Computed values

## TiPBr (space group #156)
PBE+D3(BJ) results
elastic stiffness constant C13: 8.40 GPa
elastic stiffness constant C33: 51.58 GPa
elastic stiffness constant C44: 13.91 GPa
Poisson's ratio (Hill): 0.209

## BST50 (space group #123)
GGA-PBEsol results
remark: without LO-TO splitting
highest phonon wavenumber at q = 0 (without LO–TO splitting): 717 cm⁻¹

## four-layer hexagonal barium ruthenate, +1.5% (0001) biaxial strain
PET-OMAD-S (machine-learned potential) results
mean atomic volume: 13.5 Å3/atom
observed: unstrained BaRuO3 (R-3m): volume = 13.78 Å³/atom (diffraction)

## CoPt₂Cu (space group #47)
LDA results
D(E) averaged from about 0.2 eV below to about 0.2 eV above EF: 0.974 states/eV per atom
mean magnitude of the group velocity on the Fermi surface: 3.185 10⁵ m/s
spin polarization near EF: -58.49 %
largest local magnetic moment (spin contribution): 1.943 Bohr magnetons